{"formula": "Ga8PAs7", "sg": "P2", "case": "In substituting for Ga (site 3 of 4), 1 in 16", "xc": "r2SCAN+D4", "calculated widest DOS gap near the Fermi level E_F [eV]": 1.123, "calculated E_LUMO − E_HOMO [eV]": 1.123}
{"formula": "yttrium manganese nickel oxide (Y2MnNiO6)", "sg": "C2/m", "case": "neutral manganese on the yttrium site, supercell size: 40 atoms", "xc": "HSE06", "calculated widest DOS gap near the Fermi level E_F [eV]": 2.596, "calculated E_LUMO − E_HOMO [eV]": 2.596, "total magnetic moment per cell [μB]": 24, "maximum spin magnetic moment on a single atom [μB]": 3.529, "measured": "Y2MnNiO6 (P21/c): optical gap 1.68 eV (assuming direct allowed transitions, at an unstated temperature, from a Tauc plot of absorption, on a polycrystal with some impurity phases)"}
{"formula": "BiAlCd₂O₆", "sg": "R3, No. 146", "case": "Zn dopant on a Cd site (Zn(Cd)) (site 2 of 2), 1 in every 8 substituted", "xc": "r2SCAN+D3(BJ)-ATM", "calculated widest DOS gap near the Fermi level E_F [eV]": 2.041, "calculated E_LUMO − E_HOMO [eV]": 1.308}
{"formula": "SrCaSn2O6", "sg": "Pmn21", "case": "N substituting for O (site 4 of 4), 1 in 24", "xc": "HSE06", "calculated widest DOS gap near the Fermi level E_F [eV]": 2.447, "calculated E_LUMO − E_HOMO [eV]": 2.447, "total magnetic moment per cell [μB]": 1, "maximum spin magnetic moment on a single atom [μB]": 0.741}
{"formula": "Al₇GaP₈", "sg": "P3m1, No. 156", "case": "neutral P monovacancy (V(P)) (site 4 of 8), simulation box of 64 atoms", "xc": "HSE06", "remark": "doubtful", "calculated widest DOS gap near the Fermi level E_F [eV]": 0.879, "total magnetic moment per cell [μB]": 0.500, "maximum spin magnetic moment on a single atom [μB]": 0.039}
{"formula": "Ruddlesden–Popper Ti₂Sr₃O₇", "xc": "ωB97X", "calculated widest DOS gap near the Fermi level E_F [eV]": 8.582, "calculated E_LUMO − E_HOMO [eV]": 8.582, "measured": "band gap 3.44 eV (powder, 295 K, diffuse reflectance)"}
{"formula": "HgCdSeTe", "sg": "P2, No. 3", "xc": "HSE06", "calculated widest DOS gap near the Fermi level E_F [eV]": 0.740, "calculated E_LUMO − E_HOMO [eV]": 0.740}
{"formula": "Al₂InP₂As", "sg": "P6₃mc, No. 186", "case": "Si dopant on an As site (Si(As)), 1 in every 8 substituted", "xc": "DD-RSH-CAM", "remark": "doubtful", "calculated widest DOS gap near the Fermi level E_F [eV]": 0.824, "total magnetic moment per cell [μB]": 0.000, "maximum spin magnetic moment on a single atom [μB]": 0.000}
{"formula": "RuMn₂C₆N₆", "sg": "P3̄1m, No. 162", "xc": "M06-SX", "calculated widest DOS gap near the Fermi level E_F [eV]": 5.318, "calculated E_LUMO − E_HOMO [eV]": 5.318, "maximum spin magnetic moment on a single atom [μB]": 4.621}
{"formula": "In7GaTe3Se5", "sg": "P3m1", "case": "S substituting for Se (site 2 of 5), 1 in 15", "xc": "HSE06+D3(BJ)", "calculated widest DOS gap near the Fermi level E_F [eV]": 0.699, "calculated E_LUMO − E_HOMO [eV]": 0.699}
{"formula": "Zn₄Cd₂S₃Se₃", "sg": "Pm, No. 6", "case": "neutral Zn monovacancy (V(Zn)) (site 2 of 4), simulation box of 24 atoms", "xc": "r2SCAN", "calculated widest DOS gap near the Fermi level E_F [eV]": 1.784, "calculated E_LUMO − E_HOMO [eV]": 0.000}
{"formula": "Bi₂SrO₄", "sg": "R3̄m, No. 166", "case": "Ge dopant on a Bi site (Ge(Bi)), 1 in every 8 substituted", "xc": "r2SCAN+rVV10", "remark": "doubtful: the moment doesn't fit the electron count, so bands are partly filled on this k-mesh", "calculated widest DOS gap near the Fermi level E_F [eV]": 1.139, "calculated E_LUMO − E_HOMO [eV]": 0.000}
{"formula": "TiSiC₂", "sg": "P4̄m2, No. 115", "case": "P dopant on a C site (P(C)), x_P = 12.5%", "xc": "HSE06", "remark": "doubtful: the cell isn't fully relaxed", "calculated widest DOS gap near the Fermi level E_F [eV]": 0.370, "calculated E_LUMO − E_HOMO [eV]": 0.370, "total magnetic moment per cell [μB]": 1, "maximum spin magnetic moment on a single atom [μB]": 0.158}
{"formula": "Al₃GaIn₄P₈", "sg": "Pm, No. 6", "case": "B dopant on an Al site (B(Al)) (site 3 of 3), 1 in every 6 substituted", "xc": "r2SCAN+D3(BJ)-ATM", "calculated widest DOS gap near the Fermi level E_F [eV]": 0.922, "calculated E_LUMO − E_HOMO [eV]": 0.922}
{"formula": "gamma-MoNa₂O₄", "xc": "HSE06", "calculated widest DOS gap near the Fermi level E_F [eV]": 5.833, "calculated E_LUMO − E_HOMO [eV]": 5.833, "measured": "MoNa2O4 (Fd-3m): optical gap 4.57 eV (absorption edge from [F(R)hv]^2 plot, UV-Vis diffuse reflectance)"}
{"formula": "Zn₃BeSe₄", "sg": "P4̄3m, No. 215", "case": "Te dopant on a Se site (Te(Se)), 1 in every 16 substituted", "xc": "HSE06", "calculated widest DOS gap near the Fermi level E_F [eV]": 2.797, "calculated E_LUMO − E_HOMO [eV]": 2.797}
{"formula": "CdBa₂H₆", "sg": "I4/mmm, No. 139", "xc": "r2SCAN50", "calculated widest DOS gap near the Fermi level E_F [eV]": 4.535, "calculated E_LUMO − E_HOMO [eV]": 4.535}
{"formula": "w-AlN", "case": "Ge dopant on a N site (Ge(N)), 1 in every 24 substituted", "xc": "HSE06", "calculated widest DOS gap near the Fermi level E_F [eV]": 2.407, "calculated E_LUMO − E_HOMO [eV]": 0.717, "total magnetic moment per cell [μB]": 1, "maximum spin magnetic moment on a single atom [μB]": 0.327, "measured": "undoped AlN (wurtzite, P63mc): band gap 6.2 eV (298 K)"}
{"formula": "RhTeBr", "case": "free-standing 2D crystal", "xc": "HISS", "calculated widest DOS gap near the Fermi level E_F [eV]": 2.462, "calculated E_LUMO − E_HOMO [eV]": 2.462}
{"formula": "hexagonal GaInO₃", "sg": "P6₃/mmc, No. 194", "case": "Cu dopant on a Ga site (Cu(Ga)), 1 in every 6 substituted", "xc": "HSE06", "remark": "doubtful", "calculated widest DOS gap near the Fermi level E_F [eV]": 2.267, "measured": "undoped GaInO3 (β-Ga2O3 type, C2/m): band gap 3.3 eV (approximate)"}
{"formula": "InOsCa₂O₆", "sg": "P2₁/c, No. 14", "xc": "B3LYP", "remark": "not the ground state", "calculated widest DOS gap near the Fermi level E_F [eV]": 2.217, "calculated E_LUMO − E_HOMO [eV]": 2.217, "maximum spin magnetic moment on a single atom [μB]": 1.667}
{"formula": "Ga₃BAs₄", "sg": "P1, No. 1", "case": "neutral antisite As on the Ga sublattice (As(Ga)) (site 2 of 3), simulation box of 32 atoms", "xc": "DD-r2SCANH", "calculated widest DOS gap near the Fermi level E_F [eV]": 0.442, "calculated E_LUMO − E_HOMO [eV]": 0.324}
{"formula": "RuCa₃O₆", "sg": "R3̄, No. 148", "case": "F dopant on an O site (F(O)) (site 2 of 2), 1 in every 24 substituted", "xc": "HSE06", "remark": "doubtful", "calculated widest DOS gap near the Fermi level E_F [eV]": 1.134}
{"formula": "ZrAu₃NaTe₄", "sg": "P4̄3m, No. 215", "xc": "PBEsol", "calculated widest DOS gap near the Fermi level E_F [eV]": 0.565, "calculated E_LUMO − E_HOMO [eV]": 0.565}